Crystal; Symmetry; Method; Volume [Å³/atom]; experiment
CdSiO3; P-1; r2SCAN meta-GGA; 12.7; CdSiO3 (P21/c): volume 12.62 Å³/atom (293 K, diffraction)
Sc4Hf4C6Bi; P2/m; r2SCAN meta-GGA; 16.0; -
Co3N; P6322; r2SCAN meta-GGA; 9.7; -
SrSi4O9; Ama2; r2SCAN meta-GGA; 14.1; -
KCaV3O9; P-6c2; r2SCAN meta-GGA; 17.4; -
Cr2RhO6; Cmmm; SCAN; 9.7; -
Ni11Ge3Si3; P-62m; r2SCAN meta-GGA; 11.3; -
Ta4MoC5; I4/m; r2SCAN meta-GGA; 11.0; -
Li2TlCa4InO8; Cmmm; r2SCAN+rVV10; 12.6; -
Y6Fe13Sn; I4/mcm; r2SCAN meta-GGA; 18.4; -
Ba2Sc8Mg3Ir5; I4/mmm; r2SCAN meta-GGA; 22.8; -
Li2NdCuOSeS; P4/nmm; r2SCAN+rVV10; 16.4; -
Mg2Sc2O5; R-3m; r2SCAN+rVV10; 10.9; -
Ac2MgSiN4; P3121; r2SCAN meta-GGA; 15.8; -
Mg4ZnO5; I4/m; r2SCAN meta-GGA; 9.3; -
Li2HgAl2S5; C2; r2SCAN meta-GGA; 20.8; -